DFT results

Cs₂AgF₆ (I4/mmm) / r2SCAN (remark: the magnetic order is undecided) / magnetic moment per atom 0.11 μB per atom
CaAgBi (P6₃mc) / r²SCAN+rVV10 / shear modulus of elasticity 28 GPa / elastic modulus (E) 72 GPa
FeRh₃Al₄ (P4/mmm) / r2SCAN (remark: the magnetic order is undecided) / magnetic moment per atom 0.07 μB per atom
Cu₂ZnGeTeS₃ (Cm) / r²SCAN+rVV10 / incompressibility 76 GPa
Fe₂CoSn (F4̄3m) / r2SCAN / incompressibility 153 GPa
AgMgGaSe₃ (C222₁), wavelength: 520 / HSE06 with independent particles / ε∞ (HSE06-IPA) 5.66
Th2Zn17-type Sm2Fe15Al2 (R-3m), (21-31) surface / r2SCAN / γ_surf 1.96 J/m^2
HfWO₄ (Cmmm) / r2SCAN / calculated density 9.80 g/cm3 / formation energy with respect to competing phases 194 meV atom⁻¹ / cohesion energy 7.04 eV atom⁻¹
AgCuGa2Te2Se2 (C2), (120) surface / r²SCAN+rVV10 / γ_surf 0.49 J/m^2
Ta₄AlC₃ MAX phase(101̄2) surface / r2SCAN / WF 3.80 eV
PbP2S6 (R3) / r²SCAN+rVV10 / magnetic moment per atom 0.00 μB per atom
hexagonal TaSi₂(0001) surface / r2SCAN / WF 4.21 eV [observed: TaSi2 (P6422): work function = 4.75 eV]
tetragonal Mg₂CoH₅ / r2SCAN / average H₂ desorption energy for complete release 0.96 eV per molecule / theoretical gravimetric H₂ release capacity 4.48 %
Ti₂MnB₂ (P4/mbm) / r2SCAN / calculated density 5.53 g/cm3 / formation energy with respect to competing phases -13 meV atom⁻¹ / cohesion energy 5.73 eV atom⁻¹ / DOS(EF) 0.26 per eV per atom
ZrCl4 (P2/c) / optB86b-vdW / atomic volume 27.3 Å3/atom [observed: volume = 27.82 Å³/atom (diffraction)]
Ba3Ta4O12 (Im-3m) / r2SCAN / atomic volume 13.9 Å3/atom